Calculated properties

Within r2SCAN+rVV10, C10H4F2O2S [Pnma] (at 1.5 GPa) is found to have a directionally averaged hole effective mass (harmonic mean) of 5.865 mₑ. Within DFT-r2SCAN, trigonal Al2Ge2S5 [P-3m1, no. 164] (remark: doubtful: it includes the strain energy of another functional's geometry) is found to have a formation energy of -0.7 eV atom⁻¹. hexagonal CMn2Sb [P6_3/mmc, no. 194] was studied in DFT-r2SCAN, where its DOS within ~0.2 eV of EF equals 0.448 states/eV per atom, its spin polarization near the Fermi level equals -17.22 %, its Voigt–Reuss–Hill shear modulus equals 26.69 GPa, its Young's modulus (Voigt–Reuss–Hill average) equals 73.91 GPa, its c11 equals 207.1 GPa and its c12 equals 108.9 GPa. rock-salt TaC [Fm-3m] (-1.6% biaxial strain in the (001) plane) was studied in MACE-MPA-0 (machine-learned potential) (remark: without LO-TO splitting), where its highest optical phonon frequency at Γ equals 510 1/cm. tetragonal carbon diselenide [P4_2/mnm, no. 136] (at 2 gigapascals) was studied in HSE06+D3, where its lowest q = 0 optical phonon frequency ν_opt (minus sign if imaginary) equals 39.44 1/cm. Within PET-OMat-S (machine-learned potential), SiC [P3m1] is found to have an average volume per atom of 11 A^3/atom. As measured, SiC (24-layer polytype, R3m) has a volume of 10.37 Å³/atom (diffraction). orthorhombic Ba2GeSiSr2 [Imma, no. 74] was studied in DFT-PBEsol, where its formation energy equals -0.3 eV atom⁻¹. orthorhombic CrO3Si [Pmma, no. 51] was studied in DFT-r2SCAN (remark: not the ground state), where its maximum spin magnetic moment on a single atom equals 3.695 μB.